Computed values

Task: estimate the DFT (PBEsol) result for scheelite NbLuO$_{4}$.
Answer: hole mass (harmonic mean over directions) 1.920 m_e and highest zone-centre vibration of the computed cell 782.0 cm⁻¹

Task: estimate the r2SCAN meta-GGA result for PbTiO3 [Imma].
Answer: volume 13.2 Å³ per atom
Experimentally, PbTiO3 (P4mm) has a volume of 12.67 Å³/atom (158 K, diffraction).

Q: What does HSE06 hybrid DFT give for pyrochlore Ti$_{2}$Lu$_{2}$O$_{7}$ ((001)-plane biaxial strain: +1%)?
A: The calculated smallest direct gap is 4.239 eV.

Task: estimate the PET-OMat-S (machine-learned potential) result for ZnPt$_{2}$Ag [I-4m2].
Answer: volume 15.8 Å³ per atom

Task: estimate the PET-OMAD-S (machine-learned potential) result for Mo$_{3}$ZrC$_{2}$N$_{2}$ [Pmmm].
Answer: volume 10.5 Å³ per atom

Task: estimate the DFT (PBEsol) result for MgZrIrCo [F-43m] (-1.5% biaxial strain in the (110) plane).
Answer: lowest optical phonon at the zone centre (negative if imaginary) 168.6 cm⁻¹

Q: What does DFT (PBEsol) give for Cu$_{2}$GeO$_{2}$ [C2/c]?
A: The static permittivity is 25.0.

Q: What does DFT-LDA give for GeS$_{2}$ [P4$_{2}$/nmc]?
A: The volume is 20.7 Å³ per atom.
Measurements on GeS2 (I-42d) find a volume of 22.88 Å³/atom (diffraction).

Task: estimate the HSE06 hybrid DFT result for AgGa2AsS2 [I-4m2].
Answer: lattice constant a 3.885 Å, lattice constant c 17.71 Å, density 4.798 g/cm³, mean distance to the nearest neighbour 2.391 Å and mean distance from Ag to its 4 nearest neighbours 2.570 Å

Q: What does DFT-LDA give for Tl2SeSO5 [#1]?
A: The volume is 17.4 Å³ per atom.

Q: What does HSE06 hybrid DFT give for Au$_{2}$Cs$_{3}$Br [Immm]?
A: The volume is 51.1 Å³ per atom.

Task: estimate the WC result for Ti6InSb2 [P-62m].
Answer: density of states within about 0.2 eV of the Fermi level 0.593 states/eV per atom

Task: estimate the TM result for L12 TaIr3 [Pm-3m].
Answer: energy of formation -0.68 eV per atom

Q: What does r2SCAN meta-GGA give for CuAgF$_{6}$ [P312] ([11-20], [1-100] shear strain component = +1.2%)?
A: The net moment is 0.00 μB per atom.

Task: estimate the r2SCAN meta-GGA result for BiBeLi [P6$_{3}$mc].
Answer: hole mass (harmonic mean over directions) 0.167 m_e

Task: estimate the DFT (PBEsol) result for In$_{2}$ZnSe$_{4}$ [P-42m] ((001)-plane biaxial strain: -1%).
Answer: lowest optical phonon at the zone centre (negative if imaginary) 53.15 cm⁻¹